Stillinger-Weber (force field) run on trigonal Cd3Hg3Se5Te (P3m1, #156), -0.5% equibiaxial strain in (10-10) finished: volume = 28.6 Å³/atom
SevenNet-0 (machine-learned potential) run on rhombohedral Cu5Ge (R32, #155), +2.4% equibiaxial strain in (0001) (remark: without LO-TO splitting) finished: highest phonon wavenumber at q = 0 (without LO–TO splitting) = 234 cm^-1
DFT (r2SCAN) run on monoclinic Ca4O3F2 (C2/m, #12) (remark: doubtful) finished: hole effective mass mh* harmonically averaged over directions = 1.702 m_e
vdW-DF3-opt2 run on monoclinic Pt2SiGe3 (Pm, #6) finished: density of states N(E) averaged over approximately EF ± 0.4 eV = 0.376 states/eV per atom, formation energy referenced to the Pnnm phases of PtGe2 and PtSi2 = 0.565 meV atom⁻¹
DFT (r2SCAN) run on orthorhombic Cu3NbS2Te2 (Cmm2, #35) finished: crystallographic density Dx = 5.330 g/cc, mean NN distance = 2.396 Å, lattice constant a = 7.958 Å, cell length b = 8.290 Å, c = 5.695 Å, Nb-site bond length averaged over the 2 nearest neighbours = 2.310 Å
mBJ run on tetragonal barium oxide (P42/mnm, #136) finished: calculated smallest valence-to-conduction band gap at the same k-point = 4.407 eV; vs lab value: BaO (NaCl type, Fm-3m): smallest direct gap = 3.98 eV (single crystal, 2 K, direct gap at X point)
DFT-PBEsol run on trigonal In2Al2AsBi3 (P3m1, #156) finished: minimum optical phonon frequency ω_min at the Γ point (imaginary modes negative) = 20.11 cm^-1, isotropic average of the lattice thermal conductivity tensor at 300 K = 2.545 W/m-K, phonon thermal conductivity perpendicular to the c-axis at 300 K = 2.954 W/m-K, c-axis phonon thermal conductivity κph at T = 300 K = 1.725 W/m-K, average lattice thermal conductivity of the isotopically pure crystal at 300 K = 2.545 W/m-K
PET-OMAD-S (machine-learned potential) run on ReB2-type osmium diboride finished: incompressibility = 304 GPa; vs lab value: OsB2 (Pmmn): bulk modulus = 365 GPa (X-ray diffraction under pressure)
PBEsol+SOC run on tetragonal RhCoPd2As2 (P-4m2, #115) finished: density of states N(E) averaged over approximately EF ± 0.2 eV = 0.177 states/eV per atom
hybrid DFT (HSE06) run on tetragonal Ag2Cu2TiTe4 (I-42m, #121) finished: minimum optical phonon frequency ω_min at the Γ point (imaginary modes negative) = 43.73 cm^-1
DFT (r2SCAN) run on monoclinic Au10ZnAg (C2/m, #12) finished: mean nearest-neighbour (NN) distance of silver for a coordination number of 12 = 2.900 Å, mean nearest-neighbour (NN) distance of zinc for a coordination number of 12 = 2.871 Å
hybrid DFT (HSE06) run on Nb4N5 (I4/m), -0.8% biaxial strain in the (001) plane finished: calculated band gap = 0.00 eV
DFT-PBEsol run on trigonal In3AlN3P (P3m1, #156) (remark: without LO-TO splitting) finished: highest phonon wavenumber at q = 0 (without LO–TO splitting) = 699 cm^-1
DFT-PBEsol run on tetragonal Ta3Be2 (P4/mbm, #127), constrained to the Ta3B2 lattice finished: mean NN distance = 2.261 Å, average distance from the Be site to its first coordination shell = 1.975 Å
PET-OMat-S (machine-learned potential) run on tetragonal Ba4CaTe5 (I4/mmm, #139) finished: volume = 42.5 Å³/atom
DFT (r2SCAN) run on orthorhombic Zn2Al2O5 (Ima2, #46) (remark: without LO-TO splitting) finished: highest phonon wavenumber at q = 0 (without LO–TO splitting) = 824 cm^-1